Simulation summary

Formula  Symmetry  Functional  Remark  Volume per atom [Å3/atom]  lab value
Al3TaTi2  No. 65  PET-MAD-S 1.6 (machine-learned potential)  -  16.2  -
MgAg2GeTe4  No. 82  PBEsol0  -  30.8  -
ZrO2  Pca21  r2SCAN  doubtful: two programs disagree under PBEsol  11.4  volume 11.28 Å³/atom (diffraction)
Bi2Sc3  No. 166  PBEsol  -  26.1  -